[DFT (PBE)] PdCuSn2 [P-3m1]: density of states within about 0.2 eV of the Fermi energy = 0.331 states/eV per atom, average band velocity magnitude at EF = 10.27 10⁵ m/s
[DFT (PBE)] Ni3PdGe2Si2 [Pm], ε_biax = -2% in the (001) plane: density of states within about 0.2 eV of the Fermi energy = 0.336 states/eV per atom, energy difference ΔE with respect to the unstrained lattice = 6.636 meV/atom, mean in-plane stress σ∥ (positive = tensile) = -4.141 GPa
[SCAN] CuCo2Ru [Imm2]: density of states within about 0.2 eV of the Fermi energy = 0.747 states/eV per atom, average band velocity magnitude at EF = 3.049 10⁵ m/s, spin polarisation of the electronic states near the Fermi level = -49.65 %, largest atomic spin magnetic moment = 1.884 Bohr magnetons
[r2SCAN meta-GGA] Ge2SiC [P3m1] (remark: doubtful): density of states within about 0.2 eV of the Fermi energy = 0.117 states/eV per atom
[GFN1-xTB (tight binding)] Si5CGe4 [R3m], (0001)-plane biaxial strain: +3%, cell clamped out of plane: density of states within about 0.2 eV of the Fermi energy = 0.056 states/eV per atom, energy difference ΔE with respect to the unstrained lattice = 25.59 meV/atom, mean in-plane stress σ∥ (positive = tensile) = 6.043 GPa
[DFT (PBE)] CdCrO2 [P21/m]: density of states within about 0.2 eV of the Fermi energy = 0.348 states/eV per atom, spin polarisation of the electronic states near the Fermi level = 64.60 %, largest atomic spin magnetic moment = 3.325 Bohr magnetons
[DFT-LDA] Ni [Fm-3m]: density of states within about 0.2 eV of the Fermi energy = 1.635 states/eV per atom, average band velocity magnitude at EF = 2.923 10⁵ m/s, spin polarisation of the electronic states near the Fermi level = -78.44 %, Voigt–Reuss–Hill shear modulus = 108.3 GPa, E_Hill = 284.1 GPa, elastic tensor component C11 = 337.6 GPa; vs experimental value: shear modulus 78.5 GPa (fcc), Young's modulus 206 GPa (fcc), C11 246.5 GPa (fcc)
[DFT (PBE)] Al2CS [R-3m], -1% uniaxial strain parallel to [1-100]: density of states within about 0.2 eV of the Fermi energy = 0.038 states/eV per atom, energy difference ΔE with respect to the unstrained lattice = 1.311 meV/atom, stress along the uniaxial loading direction (positive for tension) = -3.390 GPa
[DFT (PBE)] bcc Nb: density of states within about 0.2 eV of the Fermi energy = 1.535 states/eV per atom, average band velocity magnitude at EF = 5.535 10⁵ m/s, direction-averaged ωp = 9.097 eV, mean ρ0 × λ over crystal directions = 3.957 10⁻¹⁶ Ω m²; vs experimental value: plasma energy 7.21 eV (from infrared Drude fit, optical), product of resistivity and mean free path 3.72 10⁻¹⁶ Ω m² (the material constant of Mayadas et al.)
[r2SCAN+rVV10] FeTi2S2Se2 [C2/m], at 20 GPa: density of states within about 0.2 eV of the Fermi energy = 0.386 states/eV per atom
[DFT (PBE)] AgIrMoTa [Pmm2]: density of states within about 0.2 eV of the Fermi energy = 0.742 states/eV per atom, average band velocity magnitude at EF = 3.618 10⁵ m/s
[DFT (PBE)] WNbS3Se [P3m1], +2% uniaxial strain parallel to [11-20]: density of states within about 0.2 eV of the Fermi energy = 0.447 states/eV per atom
[DFT (PBE)] HfTaSe4, sheet, -3% biaxial strain in its plane: density of states within about 0.2 eV of the Fermi energy = 0.374 states/eV per atom, energy difference ΔE with respect to the unstrained lattice = 20.52 meV/atom, mean normal membrane stress (tension positive) = -3.006 N/m
[DFT (PBE)] Pt2NiCu3 [P-3m1], -2% biaxial strain in the (0001) plane: density of states within about 0.2 eV of the Fermi energy = 0.759 states/eV per atom, spin polarisation of the electronic states near the Fermi level = -47.83 %, largest atomic spin magnetic moment = 0.685 Bohr magnetons, energy difference ΔE with respect to the unstrained lattice = 12.15 meV/atom, mean in-plane stress σ∥ (positive = tensile) = -7.785 GPa
[PW91] Zn2FeNb [P4/mmm]: density of states within about 0.2 eV of the Fermi energy = 0.539 states/eV per atom, average band velocity magnitude at EF = 4.211 10⁵ m/s, spin polarisation of the electronic states near the Fermi level = -14.88 %, largest atomic spin magnetic moment = 2.390 Bohr magnetons
[r2SCAN meta-GGA] Cu5Li [P6/mmm]: density of states within about 0.2 eV of the Fermi energy = 0.284 states/eV per atom
[r2SCAN+rVV10] beta-AlNi, +2% axial strain along [110] at fixed cross-section: density of states within about 0.2 eV of the Fermi energy = 0.421 states/eV per atom, average band velocity magnitude at EF = 7.009 10⁵ m/s
[r2SCAN meta-GGA] In8CdAu [C222]: density of states within about 0.2 eV of the Fermi energy = 0.383 states/eV per atom
[DFT-LDA] ferrite (Fe): density of states within about 0.2 eV of the Fermi energy = 1.043 states/eV per atom, average band velocity magnitude at EF = 4.201 10⁵ m/s, spin polarisation of the electronic states near the Fermi level = 30.14 %, largest atomic spin magnetic moment = 1.920 Bohr magnetons; vs experimental value: ordered moment 2.22 μB (bcc, for Fe, polarised neutron diffraction)
[DFT (PBEsol)] rock-salt GaAs [Fm-3m]: density of states within about 0.2 eV of the Fermi energy = 0.547 states/eV per atom, average band velocity magnitude at EF = 9.498 10⁵ m/s
[r2SCAN meta-GGA] VWO4 [Cmmm]: density of states within about 0.2 eV of the Fermi energy = 0.290 states/eV per atom, spin polarisation of the electronic states near the Fermi level = 75.17 %, largest atomic spin magnetic moment = 1.762 Bohr magnetons
[r2SCAN meta-GGA] Al3NiRhRu [P4mm]: density of states within about 0.2 eV of the Fermi energy = 0.261 states/eV per atom
[DFT (PBE)] NbTiSi4 [F222], +1.6% uniaxial strain parallel to [100]: density of states within about 0.2 eV of the Fermi energy = 0.257 states/eV per atom, energy difference ΔE with respect to the unstrained lattice = 3.814 meV/atom, stress along the uniaxial loading direction (positive for tension) = 5.093 GPa
[r2SCAN meta-GGA] Ge3C [C2/m]: density of states within about 0.2 eV of the Fermi energy = 0.047 states/eV per atom